crystal	space group	system	theory	result	measured
HfSe2 (001) surface	P21/c, #14	16.2 Å film	DFT (PBE)	ionisation energy 5.33 eV	-
As2Fe2Sr (100) surface	I4/mmm, #139	7.9 Å film	r2SCAN meta-GGA	net magnetization 1.11 Bohr magnetons per atom	-
rock-salt NZr (110) surface	Fm-3m, #225	19.3 Å film	r2SCAN meta-GGA	calculated energy band gap 0.00 eV	bulk NZr (Fm-3m): band gap 0 eV (a metal, no gap)
GeTe	Ibam, #72	free-standing 2D crystal, 1 layer	rev-vdW-DF2	average nearest-neighbour interatomic distance 2.767 Å; vertical height h between the lowest and highest atoms 3.517 Å; unit-cell parameter a 4.010 Å; cell length b 10.42 Å	-